## K2Ag2TiSe4 [C222]
B3PW91 results
calculated Eg^dir: 2.834 eV
median energy of optical excitations: 6.362 eV

## GaAl2C [P63/mmc]
AM05 results
DOS within ~0.2 eV of EF: 0.227 states/eV per atom

## C3H6N8 [P-1], P = 4 GPa
r²SCAN+D3(BJ) results
calculated Eg^dir: 4.202 eV

## ScB4As5 [I-4]
GFN1-xTB (tight binding) results
V/N: 13.5 Å3/atom

## ScICl [P1], -1.5% isotropic strain within the (001) plane
rev-vdW-DF2 results
remark: doubtful: the average over energy may be far from the value at the Fermi level itself, and can even change the other way
DOS within ~0.4 eV of EF: 0.675 states/eV per atom

## Mn3Ru4Zn [R-3m]
r2SCAN meta-GGA results
remark: doubtful
DOS within ~0.2 eV of EF: 0.697 states/eV per atom
spin polarization around the Fermi energy: 18.82 %
largest local magnetic moment (spin contribution): 3.487 μ_B

## α-magnesium pyrovanadate [P21/c], -2% axial strain in the [010] direction
PET-OMAD-S (machine-learned potential) results
minimum optical phonon frequency ω_min at the Γ point (imaginary modes negative): 109.9 cm-1

## TiPd2Ag4 [C2/m]
OFR2 results
DOS within ~0.2 eV of EF: 0.468 states/eV per atom

## CoPtNi2Si4 [Pm], -1% axial strain in the [100] direction
MS2 results
DOS within ~0.2 eV of EF: 0.261 states/eV per atom

## FeRu4In5 [P4/mmm], P = 5 GPa
MS-PBEl results
V/N: 16.0 Å3/atom

## rhodium metal [R-3m], P = 1.5 GPa
r2SCAN meta-GGA results
V/N: 13.7 Å3/atom
lab value: Rh (Fm-3m) at ambient pressure: volume 13.75 Å³/atom (diffraction)

## CH4N2O [Pnma], at 4 GPa
HSE06+D3 results
remark: doubtful: two programs disagree under rVV10
calculated electronic band gap: 6.67 eV